DFT results

MgCuSn (F-43m, No. 216) by r²SCAN => average volume per atom 20 Å3/atom; vs lab value: volume 20.09 Å³/atom (diffraction)
CuPt7O16 (P-1, No. 2) by r²SCAN => average volume per atom 11 Å3/atom
delafossite AgAlO2 (R-3m) by r²SCAN+rVV10 => average volume per atom 11 Å3/atom; vs lab value: AgAlO2 (P63/mmc): volume 11.09 Å³/atom (diffraction)
BaPt2Ge2 (I4/mmm, No. 139) by r²SCAN => average volume per atom 23 Å3/atom
Na4V2O7 (P212121, No. 19) by r²SCAN => average volume per atom 14 Å3/atom
CuMgF4 (Cmmm, No. 65) by r²SCAN => average volume per atom 11 Å3/atom
RbBF4 (Pnma, No. 62) by r²SCAN => average volume per atom 15 Å3/atom; vs lab value: volume 15.61 Å³/atom (diffraction)
NbOCl3 (C2/c) by r²SCAN+rVV10 => average volume per atom 25 Å3/atom; vs lab value: NbOCl3 (P-421m): volume 23.43 Å³/atom (diffraction)